Calculated properties

InAlN2 [Pmn21], -1.6% uniaxial strain along [010]; DFT-HSE06; calculated direct band gap 2.294 eV [observed: Al0.5In0.5N (alloy, wurtzite, P63mc): optical gap 2.56 eV (film, sputtered on sapphire, degenerate n-type 10^20-10^21 cm-3, Burstein-Moss shifted)]
Pt2P3N [P21], -3% uniaxial strain along [010]; DFT-HSE06; calculated direct band gap 1.330 eV
CsK₂InCl₄ [P2/m, no. 10]; DD-RSH-CAM; calculated direct band gap 6.042 eV
CsTlSiCl₅Br [Imm2, no. 44]; r2SCANh; calculated direct band gap 3.994 eV
CoAsO4 [C2/m]; rMS-RPBEl; calculated direct band gap 2.047 eV
K₂PdO₂ [Cmc2₁, no. 36]; DD-RSH-CAM; calculated direct band gap 5.429 eV
CuAgGeS₂Te [Cm, no. 8], +3% (010) biaxial strain, out-of-plane dimension fixed; r2SCANh; calculated direct band gap 1.014 eV; ΔE vs. the undeformed cell 17.01 meV per atom; mean in-plane stress σ_∥ (positive = tensile) 3.636 GPa
Al3InAs4 [P-43m], at 1.5 GPa; DFT (LDA); calculated direct band gap 1.522 eV
LiGaS₂ (lithium gallium disulfide) [I-42d, no. 122], at the lattice parameters of LiAlS₂; r2SCAN0; calculated direct band gap 5.273 eV [observed: unstrained LiGaS2 (orthorhombic Pna21): band gap 4.15 eV (single crystal, optical absorption)]
Cd₂SeTe [Pmc2₁, no. 26]; DFT-PBEsol; calculated direct band gap 0.491 eV
H₂Sb₂ZrO₆ [P-3m1, no. 164]; OFR2; calculated direct band gap 3.253 eV
MgZn₂S₂Se [P3m1, no. 156]; evGW0@r2SCAN; calculated direct band gap 3.334 eV